With r2SCAN meta-GGA, we obtain for NiThBC [P4/nmm] a ρ of 9.85 g/cc, an E_compound − E_competing phases of -47 meV/atom, a cohesive energy of 6.67 eV per atom and an electronic density of states at the Fermi level N(EF) of 0.39 per eV per atom. With r2SCAN meta-GGA, we obtain for the (021) surface of Nb3Ru2CuSn3 [Cc] (remark: may be polar) a surface energy per unit area of 1.9 J/m^2. With a learned potential, which relaxed it where DFT didn't, we obtain for Zn2Ge3O8 [R-3m] an equilibrium volume predicted by a machine-learned interatomic potential of 10.44 Å^3/atom, a formation energy after relaxation with a machine-learned potential only of -1.873 eV per atom and a ML-potential energy above competing phases at the potential's own optimised structure of 95 meV/atom. With r2SCAN meta-GGA, we obtain for B1 cerium monoarsenide a mean atomic volume of 28 Å^3/atom. Measurements on CeAs (Fm-3m) find a volume of 27.82 Å³/atom (diffraction).